Computed values

According to CAM-B3LYP, SrGaAlS4 [P4/nbm] has a theoretical direct band gap of 6.918 eV, a Hill shear modulus of 22.81 GPa, a Young's modulus (Voigt–Reuss–Hill average) of 56.67 GPa, an elastic modulus C11 of 56.40 GPa, an elastic modulus C12 of 22.62 GPa and an elastic modulus C13 of 16.21 GPa.
At the SOGGA11-X level, Be3CdS3Se [R3m] shows a theoretical direct band gap of 3.802 eV.
At the SCAN level, Al3Y2GaN6 [P-6m2] shows a theoretical direct band gap of 1.892 eV.
According to r²SCAN+D3(BJ)-ATM, Cs2AgBiCl6 double perovskite [Fm-3m] (-0.8% biaxial strain in the (001) plane) has a theoretical direct band gap of 3.175 eV.
According to GW (G0W0@PBEsol), Li2CaGeSe2S2 [Fmm2] has a theoretical direct band gap of 3.043 eV.
According to SCAN+rVV10, Sc2MgO4 [R3m] has a theoretical direct band gap of 3.748 eV.
At the HSE level, SrMn2As2 [I4/mmm] (at 0.5 GPa) shows a theoretical direct band gap of 1.435 eV and a maximum site-projected spin moment of 4.318 Bohr magnetons. Measurements on SrMn2As2 (trigonal CaAl2Si2-type, P-3m1) at ambient pressure find an ordered moment of 3.6 μB (for Mn, neutron diffraction).
According to HLE17, FrCs2I3F6 [C2/m] has a theoretical direct band gap of 3.435 eV.
According to r²SCAN+rVV10, RaSrSTe [R3m] (+2% strain applied along the [0001] axis) has a theoretical direct band gap of 2.400 eV.
According to r²SCAN0, ZnIn2SnO6 [R3] (-1.2% strain applied along the [0001] axis) has a theoretical direct band gap of 4.147 eV.
At the HSE level, MgHgO2 [R-3m] (-1.2% uniaxial strain along [0001]) shows a theoretical direct band gap of 3.681 eV.
According to LDA, In4AlN5 [I-4m2] (remark: doubtful: the gap is so narrow that the bands may be crossed or inverted) has a theoretical direct band gap of 0.092 eV.
At the mTASK level, Bi2In2S5O [P1] ((010) in-plane biaxial strain of -2.25%) shows a theoretical direct band gap of 2.522 eV.
At the DSH level, InGaOSe2 [Cc] shows a theoretical direct band gap of 3.116 eV.
At the HSE level, Ge8S3SeTe4 [R-3m] shows a theoretical direct band gap of 0.498 eV and a hole eff. mass (directional harmonic avg.) of 0.045 m0.
At the MS1 level, ilmenite-type ZnSiO3 (-0.75% strain applied along the [1-100] axis) shows a theoretical direct band gap of 4.481 eV.